DFT results

monoclinic Sc2Ge2O7 [C2/c] (on the lattice of Al2Ge2O7) was studied in PBEsol (remark: doubtful), where its hole effective mass (harmonic mean over directions) equals 2.253 m_e. tetragonal Au3NbTe4 [P-42m] was studied in PBEsol, where its E_f equals -0.04 eV atom⁻¹. orthorhombic AuIn2 [Pnma] (+1% biaxial strain in the (010) plane) was studied in r2SCAN (remark: doubtful), where its density of states within about 0.4 eV of the Fermi energy equals 0.373 states/eV per atom. Within r2SCAN, orthorhombic BeSiSb2 [Fdd2] is found to have a mean atomic volume of 24.7 Å³/atom. trigonal Pb5MgSe3Te3 [P3m1] (-1.5% biaxial strain in the (11-20) plane) was studied in HSE06, where its strain along the (11-20) plane normal equals 1.432 %. orthorhombic TiTaRe3 [Fmm2] was studied in r2SCAN+rVV10, where its density of states within about 0.2 eV of the Fermi energy equals 0.553 states/eV per atom. rhombohedral LiNbO3 [R3c] was studied in DD-r2SCANH, where its calculated energy band gap equals 5.65 eV. Experiment gives LiNbO3 (R3c) an optical gap of 3.94 eV (ferroelectric, congruent, UV-VIS absorption). Within HSE06, tetragonal Nb7W [I4/mmm] is found to have a Debye temperature Θ_D from the average sound velocity of 227.2 K. Within LDA, Sr5N2Se2 [C2/m] (at 8 GPa) is found to have a hole effective mass (harmonic mean over directions) of 0.866 m_e. Within vdW-DF-C09, Ba2BiTaO6 [Pmm2] is found to have a calculated energy band gap of 1.82 eV. As measured, Ba2BiTaO6 (R-3) has a band gap of 3.2 eV (film, 40 nm, optical absorption). Within rVV10, monoclinic C16H6N4O4 [P2_1] (at 6 GPa) is found to have a mean atomic volume of 8.8 Å³/atom. In experiments on C16H6N4O4 (P21) at ambient pressure, the volume is 10.83 Å³/atom (100 K, diffraction). rhombohedral ScPd2Ga4 [R-3m] (-2% uniaxial strain along [11-20]) was studied in r2SCAN, where its unit-cell parameter c equals 21.55 Å, its volumetric mass density equals 7.682 g/cm3, its mean nearest-neighbour distance equals 2.578 Å, its minimum first-shell coordination distance d_min of Ga equals 2.541 Å, its longest center-to-vertex distance in the Ga coordination polyhedron equals 3.027 Å and its mean strain normal to the load axis equals 0.770 %. Within r2SCAN, Hg3Zn3SeTe5 [P3m1] is found to have a volumetric mass density of 6.762 g/cm3, a mean nearest-neighbour distance of 2.684 Å, a unit-cell parameter a of 4.421 Å, a unit-cell parameter c of 21.98 Å and a Hg-site bond length averaged over the 4 nearest neighbours of 2.802 Å. Within HSE06, rhombohedral Mn2Pd4InAs [R-3m] is found to have a density of states within about 0.2 eV of the Fermi energy of 0.277 states/eV per atom, a spin polarisation in the vicinity of the Fermi level of -19.20 % and a largest atomic spin magnetic moment of 4.479 μ_B. rhombohedral Ba2CuB2O6 [R-3m] was studied in PBEsol+SOC, where its magnetic moment equals 0.09 Bohr magnetons per atom. orthorhombic RhCo2Cu2Al [Imm2] was studied in r2SCAN, where its E_f equals -0.02 eV atom⁻¹.